Calculated properties

We ran r²SCAN+rVV10 on Bi2Te3-type indium(III) telluride [R-3m, #166] and found that its cell volume per atom is 30.9 Å³ per atom. Experiment gives In2Te3 (F-43m) a volume of 35.18 Å³/atom (diffraction).
We ran r²SCAN+rVV10 on hexagonal VCsBr3 [P63/mmc, #194] and found that its formation energy from the elements is -1.67 eV atom⁻¹.
We ran r²SCAN+U on rhombohedral FeHg2Ca2O5 [R-3m, #166] and found that its density is 6.41 g/cm3 and its E_hull (compound itself excluded from the hull) is 36 meV atom⁻¹.
When trigonal BiPbCsBr6 [P312, #149] is calculated with r²SCAN+rVV10, the density is 4.52 g/cm3, the E_hull (compound itself excluded from the hull) is 54 meV atom⁻¹ and the cohesive energy (E_coh) is 2.86 eV atom⁻¹.
When orthorhombic RuRhLiI6 [Fdd2, #43] is calculated with HSE06, the computed minimum direct band gap is 1.57 eV.
We ran HSE06 on trigonal CsScSe2O8 [P-3, #147] and found that its cell volume per atom is 18.5 Å³ per atom.
We ran r²SCAN+rVV10 on rhombohedral Bi2Y4Te3 [R-3m, #166] and found that its formation energy from the elements is -1.35 eV atom⁻¹.
We ran r2SCAN on Sr3NiRu2O9 [C2/c] and found that its largest altermagnetic band splitting is 0.17 eV, its average altermagnetic spin splitting is 0.023 eV and its energy gain of the most stable altermagnetic configuration over the lowest non-altermagnetic one is 29.5 meV per magnetic atom.
We ran HSE06 on Sr3Zn2O4I2 [I4/mmm] and found that its computed minimum direct band gap is 2.96 eV.
When CsEuF3 [Pnma] is calculated with r2SCAN, the formation energy from the elements is -3.58 eV atom⁻¹.
When tetragonal Co2Ba2O5 [P4/mmm, #123] (double counting: following, kelvin: 600) is calculated with PBEsol+DMFT at 600 K, the proportion of states on the magnetic ions at the poorer edge of the DMFT band gap, defined as 0 if the gap is absent or set by a broad band is 71 %.
When tetragonal GaZnNd2 [P4/mmm, #123] is calculated with r2SCAN (remark: 4f moments left out), the net magnetization is 0.00 μ_B/atom.
We ran r²SCAN+rVV10 on CsAuCl2 [I4/mcm] and found that its net magnetization is 0.00 μ_B/atom.
We ran r²SCAN+U on tetragonal CoAsO4 [I-4, #82] and found that its formation energy from the elements is -1.23 eV atom⁻¹.
We ran r²SCAN+U on tetragonal Co2MgK3F9 [P4/mmm, #123] and found that its cell volume per atom is 13.2 Å³ per atom.
We ran r2SCAN on η-diiron carbide and found that its cell volume per atom is 9.5 Å³ per atom.
When monoclinic MnLiF4 [P21/c, #14] is calculated with r2SCAN, the formation energy from the elements is -2.98 eV atom⁻¹.
When tetragonal Zn2Mn2CsAs3 [P4mm, #99] is calculated with r2SCAN, the computed minimum direct band gap is 0.36 eV.
When monoclinic OsScSr2O6 [C2/m, #12] is calculated with HSE06, the net magnetization is 0.00 μ_B/atom.
We ran r2SCAN on CrV2O7 [C2] (element: Li) and found that its average voltage V_ave on Li uptake is 4.43 V and its specific capacity Q at full Li insertion is 98 mAh/g.
We ran r²SCAN+rVV10 on trigonal ThCa2I6 [P3m1, #156] and found that its cell volume per atom is 38.8 Å³ per atom.
When cubic RhNiCo6H2 [Fm-3m, #225] is calculated with r2SCAN, the density is 9.22 g/cm3, the E_hull (compound itself excluded from the hull) is 122 meV atom⁻¹, the cohesive energy (E_coh) is 4.21 eV atom⁻¹ and the DOS at the Fermi level is 0.97 per eV per atom.
We ran r2SCAN on Ca2LaGa [I4/mmm] and found that its formation energy from the elements is -0.10 eV atom⁻¹.
When Tc3S2Br5 [R3] is calculated with r²SCAN+rVV10, the density is 4.40 g/cm3, the E_hull (compound itself excluded from the hull) is 32 meV atom⁻¹ and the cohesive energy (E_coh) is 3.95 eV atom⁻¹.
When Cs4SnF6 [Cm] is calculated with DD-r²SCANH with spin-orbit coupling, the computed bandgap is 6.25 eV.
When K2Co(CO3)2 [C2/m] is calculated with r²SCAN+rVV10, the maximum on-site magnetic moment is 2.58 μB, the magnetization is 0.00 T and the min(E_non-FM) − EFM is -13 meV per magnetic atom.
When CsMo3O8 [P-3m1] is calculated with HSE06, the formation energy from the elements is -2.02 eV atom⁻¹.
We ran r²SCAN+rVV10 on trigonal NiRb2C2 [P-3m1, #164] and found that its density is 3.48 g/cm3 and its cohesive energy (E_coh) is 4.30 eV atom⁻¹.
We ran r²SCAN+U on tetragonal NiCsF4 [I41/a, #88] and found that its formation energy from the elements is -2.24 eV atom⁻¹.
When tetragonal Ti2CsO3F3 [I41, #80] is calculated with r2SCAN, the cell volume per atom is 15.1 Å³ per atom.
We ran r²SCAN+U on CrPuO6 [P42/m] (remark: the magnetic order is undecided) and found that its net magnetization is 0.25 μ_B/atom.
When monoclinic Cu2SiS3 is calculated with HSE06, the computed minimum direct band gap is 2.46 eV. In experiments on Cu2SiS3 (Cc), the band gap is 2.56 eV (powder).